DFT results

BaThO3 (R3c)
functional: hybrid DFT (HSE06)
mean atomic volume: 18.3 A^3/atom
expt.: BaThO3 (Pm-3m): volume 17.98 Å³/atom (diffraction)

trigonal InSiAsO6 (P312, #149)
functional: hybrid DFT (HSE06)
mean atomic volume: 9.9 A^3/atom